When chalcopyrite ZnSnAs₂ (#122) is calculated with DFT (r2SCAN), the volume is 25.3 Å3/atom. Experiment gives it a volume of 25.04 Å³/atom (diffraction).